First-principles data

## ordered CsCaP0.5As0.5 [P4mm, #99]
AFQMC results
cohesive energy per atom: 2.884 eV/atom

## GeMgO8Zn5 [Immm, #71]
rigid-ion Morse (force field) results
bulk modulus B: 160 GPa

## HgCdC4N4S4 [I-4], +1.5% uniaxial strain along [100]
LDA results
E(ε) − E(0): 0.276 meV per atom
tension-positive uniaxial stress: 0.356 GPa

## AlCaNO [Pmc21, #26]
r²SCAN results
E_f: -2.22 eV/atom

## Cd3Mg3Se5Te [P3m1, #156], uniaxial [0001] strain of -2.4%, laterally clamped
PBEsol results
E(ε) − E(0): 3.592 meV per atom
tension-positive uniaxial stress: -1.703 GPa

## Ca-Zr-Ag compound CaZr2Ag2 [I4/mmm, #139]
r²SCAN results
electronic DOS in a window of about ±0.2 eV centered on the Fermi energy: 1.036 states/eV per atom
orientationally averaged unscreened plasma frequency: 3.824 eV
ħω_p,ab: 4.126 eV
intraband plasma frequency ωp (E ∥ c): 3.132 eV
ρ0λ averaged over transport directions: 13.28 10⁻¹⁶ Ω m²
bulk resistivity × MFP, basal plane: 11.95 10⁻¹⁶ Ω m²

## CaZrN2 (calcium zirconium nitride) [R-3m, #166]
HSE06 results
calculated Eg (direct): 2.159 eV

## ordered Cd0.75Zn0.25S [R3m, #160]
LMBJ results
calculated Eg (direct): 2.743 eV

## ordered Cd0.4Zn0.6S0.4Te0.6 [R3m, #160]
HSE06 results
lowest optical phonon frequency at Γ (imaginary shown as negative): 26.62 cm⁻¹

## Ga2O3 (gallium oxide) [R3m, #160], ε_biax = -1.5% in the (0001) plane
r²SCAN results
mean atomic volume: 10.1 Å³ per atom
experimental value: unstrained Ga2O3 (C2/m): volume 10.44 Å³/atom (273 K, diffraction)

## AgI2K2ORb [I4mm, #107]
r2SCAN+D3(BJ) results
calculated E_gap: 2.37 eV

## RbCsMgBr3Cl [Imm2]
r²SCAN results
remark: doubtful
hole effective mass mh* harmonically averaged over directions: 2.308 mₑ

## Au-Ag compound Au3Ag4 [Immm, #71], +3.6% uniaxial strain parallel to [010]
SOGGA results
calculated E_gap: 0.00 eV

## ordered Ba0.5Sr0.5O2 [Cmmm, #65]
r²SCAN results
lattice parameter a: 5.221 Å
b: 6.766 Å
length of lattice vector c: 5.220 Å
volumetric mass density: 5.204 g/cm3
average nearest-neighbor distance: 1.870 Å
minimum first-shell distance around Sr: 2.637 Å

## fluorite-type AuIn2, uniaxial [111] strain of +1.6%, laterally clamped
HSE06 results
electronic DOS in a window of about ±0.2 eV centered on the Fermi energy: 0.310 states/eV per atom
average Fermi velocity: 13.66 10⁵ m/s
E(ε) − E(0): 1.031 meV per atom
tension-positive uniaxial stress: 0.623 GPa

## HfO4Si [I41/amd, #141], ε_biax = -1% in the (100) plane
r2SCAN+SOC results
mean atomic volume: 10.6 Å³ per atom
experimental value: unstrained HfO4Si (I41/amd): volume 10.73 Å³/atom (diffraction)

## H2HfTe [I4mm, #107]
PBEsol results
elastic modulus C44: 57.38 GPa
ν_VRH: 0.209
longitudinal sound speed in the polycrystalline material: 4.388 km s⁻¹
S-wave velocity of the polycrystalline material: 2.661 km s⁻¹
θD from elastic constants: 359.0 K
hole effective mass mh* harmonically averaged over directions: 0.742 mₑ

## Pd-Cu-In-Sn compound Pd2Cu2InSn [I4mm, #107], ε_biax = +0.8% in the (110) plane
PET-OMAD-S (machine-learned potential) results
lowest optical phonon frequency at Γ (imaginary shown as negative): 71.00 cm⁻¹

## ordered In0.2Ga0.2Al0.6N [R3m, #160], ε_biax = +1.5% in the (0001) plane
CAM-B3LYP results
remark: doubtful: the k-mesh, or the interpolation on it, may be too coarse
calculated E_gap: 6.35 eV

## Ta2AgCu [P4mm]
HSE06 results
calculated E_gap: 0.00 eV

## RbScGeCl6 [P312], -1.5% biaxial strain in the (10-10) plane
r²SCAN results
calculated Eg (direct): 3.456 eV

## BSb [R-3m]
PBEsol results
electronic DOS in a window of about ±0.2 eV centered on the Fermi energy: 0.069 states/eV per atom

## AcAs4K2LaLi4 [C2/m, #12], ε_biax = +1% in the (001) plane
PET-OMat-S+D3(BJ) (machine-learned potential) results
mean atomic volume: 24.0 Å³ per atom

## At3Ba4H4I [I4mm, #107]
r²SCAN results
mean atomic volume: 30.6 Å³ per atom

## CsCuC2 (cesium copper carbide) [P4/mmm, #123]
HLE16 results
calculated Eg (direct): 3.380 eV

## Fe2Zn2Ge (iron zinc germanide) [P-3m1, #164]
r²SCAN results
electronic DOS in a window of about ±0.2 eV centered on the Fermi energy: 0.423 states/eV per atom
spin polarisation in the vicinity of the Fermi level: -32.08 %
largest single-site spin moment (m_max): 2.530 μB

## CsSe (cesium selenide) [P-6m2, #187]
SCAN results
calculated Eg (direct): 1.718 eV

## Mg4Se2SnTe3 [R3m, #160]
r²SCAN results
lowest optical phonon frequency at Γ (imaginary shown as negative): 45.85 cm⁻¹

## YScSn [P4/nmm]
HSEsol results
remark: without LO-TO splitting
top zone-centre optical mode: 250 cm⁻¹

## delafossite PdCoO2 [R-3m], +1.2% shear strain between [11-20] and [0001]
PBEsol results
λ: 0.053
electron mean free path at room temperature: 48.03 nm

## PbV2O6 (lead vanadium oxide) [C2/m, #12]
MACE-MPA-0 (machine-learned potential) results
remark: doubtful: it relaxed to a cell whose proportions differ from the given one's by over 8%; without LO-TO splitting
top zone-centre optical mode: 968 cm⁻¹

## CsRbI2 [P4/mmm]
PBEsol results
remark: doubtful
hole effective mass mh* harmonically averaged over directions: 0.844 mₑ